DFT results

Zn<sub>2</sub>SbBr (P3m1, #156)
functional: PBE+D3(BJ)
volume: 28.8 Å³/atom

NbMo<sub>3</sub>Se<sub>8</sub> (P-6m2, #187)
functional: GFN1-xTB (tight binding)
remark: doubtful: it relaxed to a cell whose proportions differ from the given one's by over 8%
density of states within about 0.4 eV of the Fermi level: 0.285 states/eV per atom

Cs<sub>2</sub>TeBr<sub>3</sub>I<sub>3</sub> (R3m, #160)
functional: GGA-PBEsol
volume: 40.1 Å³/atom

MnFe<sub>2</sub>Pd<sub>3</sub>Ni<sub>6</sub> (Pm, #6), uniaxial ε_[001] = +1.5%, ε<sub>⊥</sub> = 0
functional: GGA-PBEsol
mean distance to the nearest neighbour: 2.503 Å
shortest distance from Pd to its first shell of neighbours: 2.503 Å
longest distance from Pd to its first shell of neighbours: 2.717 Å

Mg3SSeTe (No. 156)
functional: GGA-PBEsol
elastic constant C13: 31.62 GPa
elastic constant C33: 73.50 GPa
elastic constant C44: 10.92 GPa
Poisson's ratio (Hill average): 0.361
longitudinal speed of sound in a polycrystal: 4.464 km/s
transverse speed of sound in a polycrystal: 2.081 km/s

GeSn2N4 (I-42d), at 8 GPa
functional: GGA-PBE
lattice constant a: 7.227 Å
lattice constant c: 6.672 Å
density: 6.978 g/cm³
mean distance to the nearest neighbour: 1.927 Å
shortest distance from Sn to its first shell of neighbours: 2.087 Å
longest distance from Sn to its first shell of neighbours: 2.138 Å

zinc-blende CdS
functional: GGA-PBE
volume: 26.1 Å³/atom
observed: volume = 24.81 Å³/atom (diffraction)

MoFeP2 (P-3m1)
functional: GGA-PBE
density: 6.713 g/cm³
mean distance to the nearest neighbour: 2.314 Å
lattice constant a: 3.271 Å
lattice constant c: 5.705 Å
mean distance from the Fe site to its 6 nearest neighbours: 2.256 Å

orthorhombic BaPbO<sub>3</sub>, uniaxial ε_[100] = -1.5%, ε<sub>⊥</sub> = 0
functional: r²SCAN
energy relative to the unstrained cell: 2.651 meV/atom
uniaxial stress, positive in tension: -3.178 GPa

MgPbSe2 (P3m1)
functional: DFT-LDA
density: 5.281 g/cm³
mean distance to the nearest neighbour: 2.633 Å
lattice constant a: 4.215 Å
lattice constant c: 7.961 Å
mean distance from the Pb site to its 4 nearest neighbours: 2.914 Å

NaBiF2Br2 (P4mm)
functional: GGA-PBEsol
volume: 19.3 Å³/atom

Al<sub>3</sub>Mn (Pm-3m, #221)
functional: SevenNet-0 (machine-learned potential)
lowest optical phonon at the zone centre (negative if imaginary): 139.1 cm⁻¹

KSrCO<sub>3</sub>F (P-6m2, #187), uniaxial strain ∥ [0001]: +1.5%
functional: PBE+D3(BJ)-ATM
volume: 16.4 Å³/atom
observed: unstrained KSrCO3F (P-6m2): volume = 16.07 Å³/atom (293 K, diffraction)

ZrMo<sub>2</sub>O<sub>8</sub>, sheet
functional: PBE+U
ionization energy: 8.80 eV

MoReS4 (Cm)
functional: optB88-vdW
energy of formation: -0.78 eV/atom

NbAs (I4<sub>1</sub>md, #109), uniaxial ε_[001] = +3.6%, ε<sub>⊥</sub> = 0
functional: TPSS
energy relative to the unstrained cell: 14.39 meV/atom
uniaxial stress, positive in tension: 7.179 GPa